Calculated properties

When SnPbGe2 (space group Pmn21) is calculated with SevenNet-0 (machine-learned potential), the volume is 31.9 Å³ per atom. When N$_{2}$SiZn (space group R3m) is calculated with PET-MAD-S 1.6 (machine-learned potential), the elastic constant C$_{44}$ is 83.46 GPa, the Poisson's ratio (Hill) is 0.274, the polycrystalline longitudinal sound velocity is 8.120 km/s, the polycrystalline transverse sound velocity is 4.530 km/s and the Debye temperature from elastic constants is 687.1 K. When CrTe$_{4}$V$_{2}$ (space group Cm) is calculated with DFT-r2SCAN (remark: doubtful: it includes the strain energy of another functional's geometry), the formation enthalpy is -0.40 eV/atom. When BFe (space group P$\bar{6}$m2) is calculated with DFT-HSE06, the electronic density of states near the Fermi level (within about 0.2 eV) is 0.270 states/eV per atom and the average band velocity magnitude at E$_{F}$ is 5.741 10⁵ m/s. When Au3Ni4 (space group C2/m) (spins ferromagnetic) is calculated with LDA (VWN), the electronic density of states near the Fermi level (within about 0.4 eV) is 1.558 states/eV per atom, the spin polarization near the Fermi level is -40.83 % and the maximum site-projected spin moment is 0.453 μ_B. We ran DFT-PBEsol on In$_{2}$N$_{5}$Sc$_{3}$ (space group Immm) and found that its lowest optical phonon frequency at Γ (imaginary shown as negative) is 110.0 cm-1. When 1T-HfS2 (space group P-3m1) (-2% uniaxial strain along [0001]) is calculated with CHGNet 0.3.0+D3(BJ) (machine-learned potential), the strain energy E$_{s}$ is 0.805 meV atom⁻¹ and the σ (uniaxial, tension positive) is -0.666 GPa. When BiCu$_{2}$Sn (space group P$\bar{6}$m2) is calculated with DFT-PBEsol, the volume is 19.7 Å³ per atom. When S$_{4}$SnTe (space group P$\bar{1}$) (biaxially strained by -1% in the (100) plane) is calculated with r2SCAN+rVV10, the calculated E$_{gap}$ is 1.01 eV. We ran DFT (LDA) on I$_{2}$KTl (space group R$\bar{3}$m) and found that its calculated lowest direct bandgap is 2.644 eV. We ran DFT-PBEsol on Ba$_{2}$HfLi$_{2}$S$_{5}$ (space group C2/m) (remark: without LO-TO splitting) and found that its highest optical phonon frequency at Γ is 455 cm-1. When Cd$_{2}$FeSeTe$_{2}$ (space group C2/m) is calculated with MACE-MPA-0 (machine-learned potential), the Voigt–Reuss–Hill shear modulus is 14.88 GPa, the Hill Young's modulus E$_{H}$ is 39.96 GPa, the Poisson's ratio (Hill) is 0.343, the polycrystalline longitudinal sound velocity is 3.047 km/s, the polycrystalline transverse sound velocity is 1.490 km/s and the Debye temperature from elastic constants is 169.5 K. We ran SevenNet-0 (machine-learned potential) on Co$_{13}$Rh$_{3}$ (space group Cmm2) (+2% biaxial strain in (010), no Poisson relaxation) and found that its strain energy E$_{s}$ is 12.98 meV atom⁻¹ and its half-trace of the in-plane stress tensor (compression negative) is 8.675 GPa. When CdO$_{3}$Si (space group P2$_{1}$/c) (uniaxially strained by +2% along [010]) is calculated with AM05, the conduction-band effective mass is 0.38 m₀. We ran WC on AuNiPd$_{6}$ (space group P4/mmm) (spin-polarized, FM) (remark: doubtful) and found that its net spin moment is 0.20 μB/atom. When CoIn$_{8}$Y$_{2}$ (space group P4/mmm) is calculated with PET-OMat-S (machine-learned potential), the Voigt–Reuss–Hill shear modulus is 28.13 GPa, the Hill Young's modulus E$_{H}$ is 72.67 GPa, the elastic constant C$_{11}$ is 93.11 GPa, the elastic constant C$_{12}$ is 37.28 GPa, the elastic constant C$_{13}$ is 41.44 GPa and the elastic constant C$_{33}$ is 96.79 GPa. When Al$_{4}$As$_{6}$BiGa$_{4}$Sb (space group Pm) is calculated with DFT-r2SCAN, the a-axis length is 7.130 angstrom, the cell length b is 4.116 angstrom, the c lattice constant is 13.68 angstrom, the density is 4.903 g/cm3, the avg. NN distance r$_{NN}$ is 2.483 angstrom and the conventional-cell β is 100.0 °. We ran DFT-r2SCAN on TaRu2Al5 (space group I4/mmm) and found that its K$_{0}$ is 155 GPa. When Co$_{2}$Mo$_{3}$Ni (space group P$\bar{6}$m2) is calculated with DFT-PBEsol, the net spin moment is 0.14 μB/atom. When NiAgAl5 (space group R3m) is calculated with PET-OMat-S (machine-learned potential), the Voigt–Reuss–Hill shear modulus is 29.81 GPa, the Hill Young's modulus E$_{H}$ is 80.55 GPa, the elastic constant C$_{11}$ is 128.0 GPa, the elastic constant C$_{12}$ is 69.82 GPa, the elastic constant C$_{13}$ is 68.56 GPa and the elastic constant C$_{33}$ is 142.6 GPa. When Al$_{8}$Fe$_{4}$La (space group I4/mmm) (biaxially strained by -2.25% in the (001) plane) is calculated with SevenNet-l3i5 (machine-learned potential), the volume is 14.7 Å³ per atom. We ran DFT-PBEsol on Fe$_{4}$IrMnSi$_{2}$ (space group P$\bar{4}$m2) and found that its electronic density of states near the Fermi level (within about 0.2 eV) is 0.959 states/eV per atom, its spin polarization near the Fermi level is 37.87 %, its maximum site-projected spin moment is 2.452 μ_B and its local orbital moment on the most magnetic species is 0.037 μ_B. When CdO3Ti (hexagonal, R-3) is measured, the formation enthalpy is -2.4597 eV/atom (298 K). When ferroelectric perovskite CdO$_{3}$Ti (space group Pna2$_{1}$) is calculated with DFT-r2SCAN, the formation enthalpy is -2.55 eV/atom. In experiments on MgO3Si (Pbca), the highest zone-centre phonon is 1152 cm⁻¹ (60 K, polarised infrared reflectance). We ran DFT-PBEsol on enstatite (MgO$_{3}$Si) (remark: without LO-TO splitting) and found that its highest optical phonon frequency at Γ is 1121 cm-1.